Calculated properties

compound & symmetry & case & measured & method & remark & calculated VBM–CBM gap [eV] \\
\hline
NbIrSi & Pnma & - & - & r2SCAN meta-GGA & - & 0.0 \\
K$_{2}$U$_{7}$O$_{22}$ & #55 & - & - & HSE06 hybrid DFT & - & 3.5 \\
AgCuHgSnTe$_{4}$ & #82 & - & - & r2SCANh & - & 0.3 \\
As2S3 & P-1 & - & As2S3 (phase not stated): band gap = 2.5 eV (single crystal, indirect, optical absorption) & HSE06+D3 & - & 1.8 \\
Bi3AsSe3 & P21/m & - & - & r2SCAN+rVV10 & without spin-orbit coupling & 0.6 \\
In2AlP3 & Cc & - & - & HSE06 hybrid DFT & - & 2.2 \\
Sc$_{16}$Zr$_{48}$C & #139 & nonmagnetic calculation & - & r2SCAN meta-GGA & - & 0.0 \\
YSc3O6 & P21/m & - & - & DD-RSH-CAM with spin-orbit coupling & - & 5.4 \\
AgPtPS$_{2}$ & #14 & - & - & HSE06 hybrid DFT & - & 2.4 \\
Tl2S5 & P212121 & - & Tl2S5 (phase not stated): band gap = 1.5 eV & HSE06 hybrid DFT & - & 2.4 \\
Sr$_{23}$Ni$_{24}$TiO$_{72}$ & #1 & - & - & r2SCAN+U & - & 0.9 \\
PbSc$_{2}$Se$_{4}$ & #62 & - & - & r2SCAN+rVV10 & - & 1.5 \\
Ca$_{2}$In$_{2}$O$_{5}$ & #62 & - & - & HSE06 hybrid DFT & - & 2.7 \\
Sr3Ga2N4 & Pnna & - & - & evGW0 & - & 3.1 \\
potassium cyanate (KOCN) & #46 & - & - & HSE06 hybrid DFT & - & 6.4 \\
rubidium hexafluorocobaltate(III) (Rb$_{3}$CoF$_{6}$) & #225 & - & - & HSE06 hybrid DFT & - & 5.6 \\
VBO$_{4}$ & #82 & - & - & HSE06 with spin-orbit coupling & - & 4.5 \\
Y$_{16}$Al$_{15}$RhO$_{48}$ & #2 & - & - & r2SCAN0 & - & 6.0 \\
triclinic silver dimolybdate & - & - & band gap = 2.63 eV (diffuse reflectance) & HSE06 hybrid DFT & - & 3.1 \\
Ag$_{2}$ZrTeO$_{6}$ & #148 & - & - & HSE06 hybrid DFT & - & 3.5 \\
TbTeI & Pmmn & - & - & HSE06 hybrid DFT & 4f levels left out & 1.9 \\
Y-247 (Ba$_{4}$Y$_{2}$Cu$_{7}$O$_{15}$) & #65 & - & - & TASK & - & 0.0 \\
Sr$_{24}$GaIr$_{7}$O$_{48}$ & #2 & - & - & r2SCAN meta-GGA & - & 0.0 \\
BiMg$_{2}$O$_{2}$(AsO$_{4}$) & #63 & - & - & DD-RSH-CAM with spin-orbit coupling & - & 5.9 \\